## tetragonal perovskite TiBaO$_3$
r²SCAN+D3 results
ΔE$_f$: -3.46 eV per atom
measured: formation enthalpy -1659.8 kJ/mol (298 K)

## CdCl2-type CoCl$_2$
vdW-DF-cx results
remark: in its own antiferromagnetic order
net magnetization: 0.00 μB/atom

## rock-salt CaTe (space group Fm-3m)
r²SCAN+rVV10 results
length of lattice vector a: 6.348 angstrom
measured: a = 6.34 Å (rock-salt, 298 K)

## orthorhombic BaSO$_4$ (space group Pnma)
optB86b-vdW results
bulk modulus B: 59 GPa
measured: bulk modulus 58.8 GPa (barite, single crystal, 298 K, Reuss value from single-crystal elastic constants)

## hP12-WB$_2$ (space group P6$_3$/mmc)
RPBE results
ΔE$_f$: -0.33 eV per atom

## auricupride (AuCu$_3$)
r²SCAN0 results
ΔE$_f$: -0.08 eV per atom
measured: formation enthalpy -28.45 kJ/mol (quoted from Orr)

## wolframite-type WMgO$_4$ (space group P2/c)
r2SCAN meta-GGA results
isotropic modulus of rigidity: 67.1 GPa
polycrystalline Young's modulus E: 175 GPa
polycrystalline Poisson's ratio ν: 0.305
elastic tensor component C$_{11}$: 232 GPa
elastic tensor component C$_{12}$: 102 GPa
elastic tensor component C$_{13}$: 103 GPa

## rock-salt ScN (space group Fm-3m)
DFT (PBE) results
ΔE$_f$: -1.91 eV per atom
measured: formation enthalpy -285 kJ/mol (298 K)